With DFT (LDA), we obtain for SnSi3C2Ge2 (P3m1) (remark: doubtful: it includes the strain energy of another functional's geometry) a formation energy of 0.20 eV/atom.
With PBE+U, we obtain for the Eu-Cu-In compound EuCuIn4 (Cmcm, #63) a formation energy of -0.28 eV/atom.
Calculations on the Mn-Fe compound MnFe2 (Cmmm, #65) with DFT-PBE yield a formation energy of 0.07 eV/atom.
Calculations on GdLaPd4 (F-43m) with DFT-r2SCAN (remark: doubtful: it includes the strain energy of another functional's geometry) yield a formation energy of -0.79 eV/atom.
With DFT-PBE, we obtain for MnFeGa (P63/mmc) (remark: doubtful: it includes the strain energy of another functional's geometry) a formation energy of 0.01 eV/atom.
With PBE+U, we obtain for MnHg2TeO6 (P-1) a formation energy of -1.22 eV/atom.
With PET-OMAD-S (machine-learned potential), we obtain for the Mg-Ag-Zn compound MgAg6Zn (P4/mmm, #123) a formation energy of -0.10 eV/atom.
Calculations on the Ag-Cu-Al compound AgCu2Al (P3m1, #156) with DFT-PBEsol yield a formation energy of -0.08 eV/atom.
With DFT-PBEsol, we obtain for TaMo (R-3m) a formation energy of 0.25 eV/atom.
Calculations on the Ir-Au compound IrAu (Pm-3m, #221) with SevenNet-0 (machine-learned potential) yield a formation energy of 0.48 eV/atom.
Calculations on HgCd5STe5 (Cm, #8) with DFT-PBE (remark: doubtful: it includes the strain energy of another functional's geometry) yield a formation energy of -0.42 eV/atom.
With DFT-r2SCAN, we obtain for Pb3GeSe4 (P4/mmm, #123) a formation energy of -0.50 eV/atom.
With DFT-PBE, we obtain for RuNiGe2 (ruthenium nickel germanide) (Pmn21, #31) a formation energy of -0.30 eV/atom.
With PET-OMAD-S (machine-learned potential), we obtain for YInAlSb3 (yttrium indium aluminum antimonide) (I4mm, #107) a formation energy of -0.28 eV/atom.
Calculations on WNbS2Se2 (P3m1) with DFT (LDA) (remark: doubtful: it includes the strain energy of another functional's geometry) yield a formation energy of -0.93 eV/atom.
Calculations on TiPrO2S (P4/mmm, #123) with DFT-PBE (remark: not the ground state) yield a formation energy of -2.53 eV/atom.
Calculations on anatase-type ZrO2 with MACE-MPA-0 (machine-learned potential) yield a formation energy of -3.51 eV/atom. As measured, ZrO2 (phase not stated) has a formation enthalpy of -1101 kJ/mol (298 K).
Calculations on SnSi9 (tin silicide) (I-4m2, #119) with DFT-PBE (remark: doubtful: it includes the strain energy of another functional's geometry) yield a formation energy of 0.07 eV/atom.
With revPBE, we obtain for the La-Au-Al compound LaAuAl3 (I4mm, #107) a formation energy of -0.66 eV/atom.
With WC, we obtain for Ga2SeS (Pmn21, #31) (remark: doubtful: it includes the strain energy of another functional's geometry) a formation energy of -0.54 eV/atom.
With DFT-PBEsol, we obtain for Pd3PtGe2Si2 (Pm, #6) a formation energy of -0.58 eV/atom.
With DFT-PBE, we obtain for Ta4GeC3 (P-43m) a formation energy of 0.10 eV/atom.
Calculations on W4Se5Te3 (P3m1) with PBE+D3(BJ) yield a formation energy of -0.36 eV/atom.
Calculations on Pb3Ge7C2 (Cm, #8) with DFT-PBE yield a formation energy of 0.55 eV/atom.
With DFT-PBE, we obtain for the Ta-Mo-Co-Ni compound TaMo2Co8Ni (Pmm2, #25) a formation energy of -0.10 eV/atom.
With DFT-PBEsol, we obtain for SnMg2GeO6 (R3, #146) a formation energy of -2.15 eV/atom.
With DFT-PBEsol, we obtain for PdRu2Si3 (palladium ruthenium silicide) (P4mm, #99) (remark: doubtful: it includes the strain energy of another functional's geometry) a formation energy of -0.50 eV/atom.
Calculations on CsKI2 (cesium potassium iodide) (P-3m1, #164) with MACE-MPA-0 (machine-learned potential) yield a formation energy of -1.63 eV/atom.
Calculations on the Au-Ag compound AuAg3 (Cmmm, #65) with DFT-PBE yield a formation energy of -0.04 eV/atom.
With revTPSS, we obtain for the Y-Mg compound YMg2 (P6/mmm, #191) (remark: doubtful: it includes the strain energy of another functional's geometry) a formation energy of -0.08 eV/atom. When YMg2 (P63/mmc) is measured, the formation enthalpy is -36.01 kJ/mol, or -0.1244 eV/atom (calorimetry).
Calculations on WPtSe4 (P3m1) with SevenNet-0 (machine-learned potential) (remark: doubtful: it includes the strain energy of another functional's geometry) yield a formation energy of -0.43 eV/atom.
Calculations on ScB3O6 (C2, #5) with DFT-PBEsol (remark: doubtful: it includes the strain energy of another functional's geometry) yield a formation energy of -2.74 eV/atom.